{"formula": "RuCo4Si10", "sg": "R-3m, no. 166", "case": "-3% uniaxial strain along [0001]", "xc": "DFT-PBE", "computed energy band gap [eV]": 0.00}
{"formula": "Ni2AgCuAl2", "sg": "Amm2", "case": "+1.2% biaxial strain in the (001) plane", "xc": "EAM (force field)", "remark": "doubtful: it relaxed to a cell whose proportions differ from the given one's by over 8%", "strain energy per atom [meV per atom]": 1.840, "mean in-plane stress (negative in compression) [GPa]": 1.482}
{"formula": "fluorite-type SrCl2", "xc": "r2SCAN+D3(BJ)-ATM", "remark": "without LO-TO splitting", "highest Γ-point phonon frequency [cm⁻¹]": 187}
{"formula": "Lu2RuFeSi2", "sg": "P-4m2, no. 115", "xc": "LDA (VWN)", "computed energy band gap [eV]": 0.00}
{"formula": "wurtzite ZnTe", "sg": "P63mc", "case": "+1% biaxial strain in the (0001) plane", "xc": "PBE+D3(BJ)", "strain energy per atom [meV per atom]": 1.849, "mean in-plane stress (negative in compression) [GPa]": 1.028}
{"formula": "Mg2InAl3O8", "sg": "R-3m, no. 166", "xc": "DFT-PBEsol", "lowest zone-center optical phonon frequency (negative if imaginary) [cm⁻¹]": 143.9}
{"formula": "rock-salt SrO", "xc": "DFT-r2SCAN", "B0 [GPa]": 94, "experiment": "bulk modulus = 89.28 GPa (298 K, isothermal)"}
{"formula": "Cr3TaCN3", "sg": "P3m1, no. 156", "xc": "SCAN", "remark": "doubtful: it includes the strain energy of another functional's geometry", "ΔHf [eV atom⁻¹]": -0.50}
{"formula": "Ba2CoZnS4", "sg": "P4/mmm", "xc": "optB86b-vdW", "remark": "doubtful", "total magnetic moment per atom [Bohr magnetons per atom]": 0.19}
{"formula": "YInN2", "sg": "Imm2", "xc": "DFT-r2SCAN", "remark": "doubtful", "directionally averaged hole effective mass (harmonic mean) [m0]": 0.823}
{"formula": "ordered Sn0.5Ge0.5O2", "sg": "P2_1/c, no. 14", "xc": "MACE-MPA-0 (machine-learned potential)", "ΔHf [eV atom⁻¹]": -1.77}
{"formula": "ordered CsCl0.5Br0.5", "sg": "R-3m, no. 166", "xc": "PET-OMat-S+D3(BJ) (machine-learned potential)", "ΔHf [eV atom⁻¹]": -2.13}
{"formula": "moschelite (HgI)", "sg": "I4/mmm, no. 139", "case": "at 1 GPa", "xc": "GLLB-SC", "directionally averaged hole effective mass (harmonic mean) [m0]": 0.486}
{"formula": "ZnMn2Se4", "sg": "Fd-3m", "case": "-1.5% biaxial strain in the (001) plane, other dimensions held", "xc": "DFT-PBEsol", "average DOS within approximately ±0.4 eV of the Fermi level [states/eV per atom]": 0.612, "spin polarisation in the vicinity of the Fermi level [%]": 2.92, "maximum site-projected spin moment [μB]": 3.365, "strain energy per atom [meV per atom]": 3.126, "mean in-plane stress (negative in compression) [GPa]": -1.653}
{"formula": "In6WO12", "sg": "R-3, no. 148", "case": "+1% uniaxial strain along [11-20]", "xc": "DFT-r2SCAN", "lattice parameter c [Å]": 8.950, "D_calc [g/cm3]": 7.481, "mean NN distance [Å]": 2.027, "d_min(In–first shell) [Å]": 2.077, "longest In–neighbour distance in the first coordination sphere [Å]": 2.313, "mean ε_trans [%]": -0.332, "experiment": "unstrained In6WO12 (R-3): a = 9.472, c = 8.939 Å (diffraction)"}
{"formula": "Fe4SnSi3", "sg": "R3", "case": "-0.5% uniaxial strain along [0001]", "xc": "DFT-PBE", "lattice parameter along the a axis [Å]": 6.489, "lattice parameter c [Å]": 8.215, "D_calc [g/cm3]": 7.090, "mean NN distance [Å]": 2.344, "d_min(Sn–first shell) [Å]": 2.512, "longest Sn–neighbour distance in the first coordination sphere [Å]": 2.901}
{"formula": "In2O3", "sg": "Fdd2, no. 43", "xc": "HSE03", "computed minimum direct energy gap [eV]": 1.664, "experiment": "In2O3 (Ia-3): band gap = 2.6 eV"}
{"formula": "CaSrTi2O6", "sg": "Amm2", "case": "-2% biaxial strain in the (001) plane", "xc": "DFT-r2SCAN", "cell volume per atom [Å^3/atom]": 11.5}
{"formula": "Ni2InSb", "sg": "Fm-3m, no. 225", "xc": "DFT-PBE", "cell volume per atom [Å^3/atom]": 16.5}
{"formula": "rhombohedral CsGeCl3", "case": "+1.5% biaxial strain in the (0001) plane", "xc": "DFT-PBE", "ε⊥ (normal to the (0001) plane) [%]": -1.441}
{"formula": "Fe2RhCo", "sg": "P4/mmm, no. 123", "case": "+3.38% shear strain between [100] and [001]", "xc": "DFT-PBEsol", "average DOS within approximately ±0.2 eV of the Fermi level [states/eV per atom]": 0.817, "average Fermi velocity [10⁵ m/s]": 2.894, "spin polarisation in the vicinity of the Fermi level [%]": -63.73, "maximum site-projected spin moment [μB]": 2.903, "strain energy per atom [meV per atom]": 5.888, "τ [GPa]": 4.620}
{"formula": "ScPb2TaS6", "sg": "Fm-3m, no. 225", "xc": "PET-OMAD-S (machine-learned potential)", "ΔHf [eV atom⁻¹]": -0.82}
{"formula": "ordered Ge0.125Si0.875", "sg": "Pm, no. 6", "case": "on the lattice of SnSi7", "xc": "PET-OMat-S (machine-learned potential)", "modulus of rigidity (Hill average) [GPa]": 57.02, "modulus of elasticity (Hill average) [GPa]": 133.7, "νH": 0.172, "longitudinal acoustic velocity (polycrystalline average) [km/s]": 7.538, "vt (polycrystal) [km/s]": 4.745, "elastic Debye temperature θD [K]": 554.4}
{"formula": "Co2NiCu", "sg": "P-6m2, no. 187", "xc": "DFT-r2SCAN", "total magnetic moment per atom [Bohr magnetons per atom]": 1.09}
{"formula": "InAlPSb", "sg": "R3m", "case": "+1% biaxial strain in the (0001) plane", "xc": "DFT-r2SCAN", "ε⊥ (normal to the (0001) plane) [%]": -0.514}
{"formula": "Ga6P2AsSb3", "sg": "Pm, no. 6", "xc": "DFT-PBEsol", "lowest zone-center optical phonon frequency (negative if imaginary) [cm⁻¹]": 38.20}
{"formula": "GdYO2", "sg": "R3m", "case": "+2% biaxial strain in the (0001) plane", "xc": "revPBE", "remark": "doubtful", "average DOS within approximately ±0.2 eV of the Fermi level [states/eV per atom]": 1.085, "spin polarisation in the vicinity of the Fermi level [%]": -24.61}
{"formula": "CdCl2", "sg": "P4_2/mnm, no. 136", "xc": "DFT-r2SCAN", "directionally averaged hole effective mass (harmonic mean) [m0]": 1.708}
{"formula": "wurtzite ZnS", "case": "started as wurtzite", "xc": "MACE-MPA-0 (machine-learned potential)", "energy difference ΔE with respect to the R3m phase [meV per atom]": 3.35}
{"formula": "Sr2GaAl2Ge", "sg": "Pmm2", "xc": "PW91", "average DOS within approximately ±0.2 eV of the Fermi level [states/eV per atom]": 0.336}
{"formula": "LiMo3Se6", "sg": "P-3m1, no. 164", "xc": "PBE+D3(BJ)", "average DOS within approximately ±0.2 eV of the Fermi level [states/eV per atom]": 0.536}
{"formula": "B6O", "sg": "R-3m", "case": "-0.8% uniaxial strain along [1-100]", "xc": "DFT-PBEsol", "low-frequency dielectric constant": 6.4}